DFT results

RbMgBr$_{3}$ in P6$_{3}$/mmc
functional: AFQMC on the volume (with the RPA's size correction)
bulk modulus by AFQMC: 19 GPa
volume by AFQMC: 29.97 Å³ per atom
correction by AFQMC to the volume: -1.4 %

Be2Si2AsP3 in C2
functional: AFQMC on the volume (with the RPA's size correction)
bulk modulus by AFQMC: 98.9 GPa
volume by AFQMC: 17.10 Å³ per atom
correction by AFQMC to the volume: -0.7 %

LiAgF$_{2}$ in R-3m
functional: AFQMC on the volume (with the RPA's size correction)
bulk modulus by AFQMC: 62.7 GPa
volume by AFQMC: 12.12 Å³ per atom
correction by AFQMC to the volume: 4.6 %

LiSrRhF6 in P312
functional: AFQMC on the volume (with the RPA's size correction)
bulk modulus by AFQMC: 62.1 GPa
volume by AFQMC: 13.73 Å³ per atom
correction by AFQMC to the volume: -0.7 %

AgAsO2 in C2
functional: AFQMC on the volume (with the RPA's size correction and r2SCAN's curve)
bulk modulus by AFQMC: 46.4 GPa
volume by AFQMC: 16.79 Å³ per atom

chalcopyrite CdSnP$_{2}$
functional: AFQMC on the volume (with the RPA's size correction)
bulk modulus by AFQMC: 72 GPa
volume by AFQMC: 24.99 Å³ per atom
correction by AFQMC to the volume: -2.1 %

orthorhombic ZnSiN$_{2}$ in Pna2$_{1}$
functional: AFQMC on the volume (with the RPA's size correction)
bulk modulus by AFQMC: 214 GPa
volume by AFQMC: 10.35 Å³ per atom
correction by AFQMC to the volume: 0.7 %

cubic K$_{3}$AlF$_{6}$
functional: AFQMC on the volume (with the RPA's size correction and r2SCAN's curve)
bulk modulus by AFQMC: 47 GPa
volume by AFQMC: 15.51 Å³ per atom

Mg$_{2}$PN$_{3}$ in Cmc2$_{1}$
functional: AFQMC on the volume (with the RPA's size correction)
bulk modulus by AFQMC: 159.5 GPa
volume by AFQMC: 10.81 Å³ per atom
correction by AFQMC to the volume: 0.3 %
observed: volume = 10.87 Å³/atom (diffraction)

Sr2SiS4 in P21/m
functional: AFQMC on the volume (with the RPA's size correction)
bulk modulus by AFQMC: 39.6 GPa
volume by AFQMC: 24.04 Å³ per atom
correction by AFQMC to the volume: -2.4 %

Mg3SbN in Pm-3m
functional: AFQMC on the volume (with the RPA's size correction and r2SCAN's curve)
bulk modulus by AFQMC: 85.4 GPa
volume by AFQMC: 16.36 Å³ per atom

YAlCO in P6$_{3}$mc
functional: AFQMC on the volume (with the RPA's size correction)
bulk modulus by AFQMC: 165 GPa
volume by AFQMC: 13.39 Å³ per atom
correction by AFQMC to the volume: 0.1 %